DFT results

Formula	Space group	System	experiment	Functional	Remark	Result
3C-SiC	No. 216	-	shear modulus 168 GPa (β, single crystal, unrelaxed, resolved on {111}<110> slip system, from measured elastic constants), Young's modulus 450 GPa (polycrystal, CVD, average of commercial grades), C11 395 GPa (3C, single crystal), C12 142 GPa (zinc blende (3C, beta), quoted earlier experiment), C44 256 GPa (β, single crystal, 298 K), Poisson's ratio 0.17 (β)	DFT-PBEsol	-	Hill-averaged shear modulus G<sub>H</sub> 189.2 GPa; Hill-averaged Young's modulus 440.5 GPa; stiffness matrix element C11 389.5 GPa; stiffness matrix element C12 132.7 GPa; stiffness matrix element C44 245.4 GPa; ν<sub>VRH</sub> 0.164
ordered Sn<sub>0.5</sub>Ge<sub>0.5</sub>(11-20) surface	No. 194	9.7 Å thick film	-	r2SCAN+SOC	doubtful: it includes the strain energy of another functional's geometry	surface energy σ 0.60 J m-2
Zr<sub>3</sub>CN<sub>2</sub>	No. 2	neutral vacant N site (site 3 of 3), supercell size: 24 atoms	-	DFT-PBE	-	average displacement of first-nearest-neighbor atoms away from the defect site 0.059 Å; maximum host-atom displacement 0.066 Å
BiSbAs<sub>2</sub>SeTe<sub>5</sub>	No. 8	-	-	PBE+D3(BJ)	-	crystal density 6.759 g/cm³; average nearest-neighbor distance 2.846 Å; a-axis length 19.84 Å; b-axis length 4.147 Å; lattice constant c 7.192 Å; ∠(a, c) of the conventional cell 96.16 degrees
MgO	-	neutral native O interstitial, magnesium-rich, 54 atoms/cell	-	DFT (r2SCAN)	-	defect formation enthalpy ΔH<sub>f</sub> 8.92 eV
double perovskite Ba<sub>2</sub>YNbO<sub>6</sub>(110) surface	-	6.0 Å thick film	-	LAK	-	electron affinity (EA) 2.75 eV
Ba<sub>2</sub>TiSnO<sub>6</sub>	No. 225	Bi incorporated on the Sn sublattice, 1 in every 4 substituted	-	DFT (r2SCAN)	doubtful	total spin magnetic moment of the cell 0.406 μ_B; maximum spin magnetic moment on a single atom 0.085 μ_B
TiRuNiGa(110) surface	No. 99	6.5 Å thick film	-	DFT-PBEsol	-	electron work function 4.67 eV
alpha-Ti	P63/mmc	(11-20) surface, 7.3 Å film	Ti (hcp, P63/mmc): work function 4.17 eV (298.15 K)	DFT-PBE	-	electron work function 3.20 eV
SrMg(110) surface	No. 221	17.8 Å thick film	-	revPBE	-	mean density of states in a window of roughly ±0.2 eV centred on E<sub>F</sub> 1.010 states/eV per atom
ordered Sn<sub>0.25</sub>Si<sub>0.75</sub>(11-20) surface	No. 156	4.1 Å film with H-terminated surfaces	-	SCAN	doubtful: it includes the strain energy of another functional's geometry	E<sub>surf</sub> with the bulk solid and H<sub>2</sub> molecules as reference states 0.130 J m-2
LaScTaNbO<sub>8</sub>	No. 5	-	-	DFT (LDA)	-	mean Nb–neighbor distance (4 nearest neighbors) 1.891 Å; mean Ta–neighbor distance (4 nearest neighbors) 1.904 Å
Janus PtSSe	-	2D form, 1L nanosheet	-	PBE+D3(BJ)	doubtful	electron affinity (EA) 4.83 eV
HfPt<sub>3</sub>Se<sub>4</sub>Te<sub>4</sub>	No. 156	2D form, layer count 2	-	DFT (LDA)	doubtful	electron affinity (EA) 5.59 eV
BiTeCl	P63mc	sheet, 4 layers	-	PBE+D3(BJ)	-	average nearest-neighbor distance 2.970 Å; thickness t measured between outermost atomic centres 22.14 Å; average interlayer spacing 6.248 Å
NiO	No. 166	Cu incorporated on the Ni sublattice, 1 in every 14 substituted	-	DFT-PBE	-	total spin magnetic moment of the cell 1.002 μ_B; maximum spin magnetic moment on a single atom 1.347 μ_B
Hf<sub>6</sub>Al<sub>2</sub>CN	No. 12	-	-	r2SCAN+D3(BJ)	-	mean density of states in a window of roughly ±0.4 eV centred on E<sub>F</sub> 0.485 states/eV per atom
RbTiPBr<sub>2</sub>	No. 187	neutral Cu interstitial, 35-atom supercell, elemental reference states	-	DFT (LDA)	doubtful: it includes the strain energy of another functional's geometry	defect formation enthalpy ΔH<sub>f</sub> -0.39 eV
B2 CoAl	Pm-3m	-	-	DFT-PBEsol	-	V/N 11.2 A^3/atom
Fe2SeTe	P4mm	-	-	DFT (LDA)	-	magnetic moment per atom 0.87 μB/atom
YScAlN3	C2/c	-	-	DFT (r2SCAN)	-	electron effective mass 0.34 m_e
CsRbSiBrI<sub>5</sub>(010) surface	No. 44	15.9 Å thick film	-	DFT-PBEsol	-	electron affinity (EA) 5.29 eV
NaLiY2Se4	C2/m	(010) surface, 10.1 Å film	-	HSE06@PBE	-	calculated direct gap E<sub>g</sub>,dir 2.464 eV
TiNbSiGe	No. 8	Ta incorporated on the Ti sublattice, 1 in every 8 substituted	-	DFT-PBEsol	-	mean density of states in a window of roughly ±0.4 eV centred on E<sub>F</sub> 0.537 states/eV per atom
InAl3N4	Cm	-	-	DFT-PBEsol	-	a-axis length 11.78 Å; b-axis length 3.206 Å; lattice constant c 5.574 Å; crystal density 4.493 g/cm³; average nearest-neighbor distance 1.920 Å; ∠(a, c) of the conventional cell 117.8 degrees
In5GaSe6	Cm	sheet, 2 layers	-	r2SCAN+D3(BJ)	doubtful	electron affinity (EA) 4.29 eV
TaIn	No. 221	-	-	PET-MAD-S 1.6 (machine-learned potential)	-	V/N 19.3 A^3/atom
ordered Ga<sub>0.25</sub>In<sub>0.75</sub>As(11-20) surface	No. 160	10.8 Å thick film	-	DFT-PBE	-	average nearest-neighbor distance 2.591 Å; film thickness t from the outermost nuclear positions 9.308 Å; minimum distance between any two atoms 2.454 Å
beta-Co	-	Zn on a lattice site, 1 in every 27 substituted	-	WC	-	mean density of states in a window of roughly ±0.4 eV centred on E<sub>F</sub> 1.095 states/eV per atom; spin polarisation in the vicinity of the Fermi level -58.21 %; total spin magnetic moment of the cell 41.48 μ_B; maximum spin magnetic moment on a single atom 1.690 μ_B
Pb<sub>4</sub>CdS<sub>4</sub>Se	No. 8	P incorporated on the S sublattice (site 3 of 4), x_P = 12.5%	-	DFT-PBEsol	-	a-axis length 13.72 Å; b-axis length 4.108 Å; lattice constant c 10.08 Å; average bond length at the dopant site (6 nearest neighbors) 2.831 Å; relative change in volume per atom -0.954 %
InGaSe2	Pm	sheet, 1 layer	-	HSE06@PBE	-	calculated energy band gap 2.47 eV
alpha-MgCl2	R-3m	sheet, 2 layers	-	HSE06@PBE	-	valence band maximum below the vacuum level 9.18 eV